First-principles data

Task: estimate the HSE result for tetragonal perovskite SrHfO3.
Answer: computed smallest valence-to-conduction band separation at the same k-point 5.81 eV and computed E_gap with SO coupling 5.65 eV
As measured, SrHfO3 (Pnma) has a band gap of 6.1 eV (film, spectroscopic ellipsometry). As measured, SrHfO3 (cubic perovskite, Pm-3m) has a band gap of 6.1 eV.

Task: estimate the HSE result for MgHg2Se3 (Imm2).
Answer: computed smallest valence-to-conduction band separation at the same k-point 0.93 eV, computed E_gap with SO coupling 0.83 eV, density 6.46 g/cc and formation energy ΔE_cp relative to the most competing phases 10 meV per atom